DFT results

formula & symmetry & case & functional & remark & result & measured \\
\hline
Cd2 Cl2 F4 In1 Tl1 & I4mm, #107 & at 1 GPa & r²SCAN & - & a-axis length 6.237 Å; unit-cell edge length c 10.62 Å; calculated density 5.554 g/cm3; nearest-neighbor distance averaged over all atoms 2.398 Å; minimum first-shell distance around Cd 2.229 Å; maximum distance from Cd to its first-shell neighbors 2.520 Å & - \\
Ga1 In1 & Fd-3m, #227 & - & r²SCAN & - & DOS within ~0.2 eV of EF 0.441 states/eV per atom & - \\
Cr1 Mo3 Ta1 Zr1 & R3m, #160 & - & HSE & - & calculated band gap 0.00 eV & - \\
Hf1 Si1 Ta1 & Fmmm, #69 & - & r²SCAN+SOC & - & enthalpy of formation -0.70 eV/atom & - \\
TiTaAl & P63/mmc & - & SCAN+rVV10 & - & enthalpy of formation -0.33 eV/atom & - \\
Ge1 O4 Ti1 & Cmmm, #65 & - & TPSSh & - & calculated band gap 2.28 eV & - \\
Hf3 Mg1 N1 & Pm-3m, #221 & - & mBEEF & - & average volume per atom 17.2 A^3/atom & - \\
La2PSb & P4/mmm & - & r²SCAN & - & DOS within ~0.2 eV of EF 0.055 states/eV per atom & - \\
Ba2MgS3 & P-3m1 & on the lattice of Sr2MgS3 & HSE06+BSE & - & refractive index n at 589 nm with electron-hole interaction 2.640 & - \\
Al3 V1 Zr2 & R-3m, #166 & -1.2% uniaxial strain along [0001] & HSE & doubtful & wavenumber of the lowest-lying optical phonon at the Brillouin zone centre (negative if imaginary) 136.9 cm-1 & - \\
NaAg3ZrSe4 & P-43m & -2% biaxial strain in the (111) plane & r²SCAN+D3(BJ)-ATM & - & calculated band gap 1.55 eV & - \\
CuScS2 & I-42d & +1.12% shear strain between [001] and [110] & GGA-PBEsol & - & wavenumber of the lowest-lying optical phonon at the Brillouin zone centre (negative if imaginary) 57.08 cm-1; ⟨ε∞⟩ 8.682; n∞ (orientational average) 2.946 & - \\
Ga1 Sc2 Ti1 & P4/mmm, #123 & - & GGA-PBEsol & - & average volume per atom 19.1 A^3/atom & - \\
As4 Bi1 O16 Sc3 & P2, #3 & - & r²SCAN & - & harmonic mean of the directional hole effective masses 1.367 m_0; highest phonon frequency at q = 0 for the cell used in the calculation 854.5 cm-1; alloy formation enthalpy from the Pbcn parent compounds BiAsO4 and ScAsO4 16.70 meV atom⁻¹ & - \\
L12 Pt3Al & - & +1.6% biaxial strain in the (110) plane & r²SCAN & - & calculated density 16.95 g/cm3; nearest-neighbor distance averaged over all atoms 2.716 Å; minimum first-shell distance around Al 2.716 Å; maximum distance from Al to its first-shell neighbors 2.794 Å; strain perpendicular to the (110) plane -1.232 % & unstrained Pt3Al (phase not stated): density 17.453 g/cm³ (X-ray) \\
Ba2 Ga3 Si1 & P6/mmm, #191 & -3% biaxial strain in the (11-20) plane & r²SCAN & - & average volume per atom 26.5 A^3/atom & - \\
C2 Mo1 Si1 & Pmn21, #31 & - & HSE & doubtful: it includes the strain energy of another functional's geometry & enthalpy of formation 0.39 eV/atom & - \\
Mg2 Mo1 O8 Sc2 W1 & C2/m, #12 & at 10 GPa & HSE & not the ground state; without LO-TO splitting & highest optical phonon frequency at Γ 711 cm-1 & - \\
S1 Sb4 Se4 Te1 & P2/m, #10 & -1.5% biaxial strain in the (001) plane & HSE06+D3(BJ) & - & calculated smallest valence-to-conduction band gap at the same k-point 0.148 eV; strain energy 3.730 meV atom⁻¹; mean in-plane stress (negative in compression) -1.586 GPa & - \\
copper(I) dicyanamide & Cmcm, #63 & -1% biaxial strain in the (010) plane & LDA & doubtful: it relaxed to a cell whose proportions differ from the given one's by over 8% & strain energy 0.527 meV atom⁻¹; mean in-plane stress (negative in compression) -0.629 GPa & - \\
BCl3 & P63/m & at 3 GPa & rVV10 & without LO-TO splitting & highest optical phonon frequency at Γ 897 cm-1 & - \\
Ta2NbW3C4 & Pm & - & r²SCAN & - & average volume per atom 12.1 A^3/atom & - \\
Ba3Rh6ZnCd2 & C2/m & - & LDA & - & DOS within ~0.4 eV of EF 0.836 states/eV per atom & - \\
trigonal elemental selenium & - & +2% uniaxial strain along [0001] & rev-vdW-DF2 & - & strain energy 1.943 meV atom⁻¹; uniaxial normal stress (compression negative) 1.240 GPa & - \\
As1 Ba2 In2 P3 Sr1 & Cm, #8 & - & r²SCAN+D3(BJ) & - & calculated smallest valence-to-conduction band gap at the same k-point 0.569 eV & - \\
Ca1 Pb1 S1 Se1 & R3m, #160 & - & GGA-PBEsol & without LO-TO splitting & highest optical phonon frequency at Γ 215 cm-1 & - \\
B1 F4 H3 O1 & P-1, #2 & at 1.5 GPa & r²SCAN+D3(BJ) & doubtful: two programs disagree under rVV10 & a-axis length 4.272 Å; ΔV/V0 -6.680 % & B1 F4 H3 O1 (P-1): a = 4.758, b = 6.047, c = 6.352 Å (on the paper's own axes) \\
Ba2 Cd1 S4 Sr1 & P2/m, #10 & - & DD-r²SCANH & - & calculated band gap 3.51 eV & - \\
zinc indium selenide & P-42m, #111 & -1% biaxial strain in the (001) plane & evGW0@PBEsol & - & calculated band gap 1.83 eV & unstrained ZnIn2Se4 (phase not stated): band gap 1.82 eV (single crystal, photoelectric measurements) \\
Se5 Te3 Y4 & Fmm2, #42 & - & PET-MAD-S 1.6 (machine-learned potential) & - & enthalpy of formation -1.62 eV/atom & - \\
Mg1 Rh2 W1 & P4/mmm, #123 & +3% biaxial strain in the (100) plane & GGA-PBEsol & without LO-TO splitting & highest optical phonon frequency at Γ 251 cm-1 & - \\
C6 Ge5 W1 & C222, #21 & - & GFN1-xTB (tight binding) & without LO-TO splitting & highest optical phonon frequency at Γ 689 cm-1 & - \\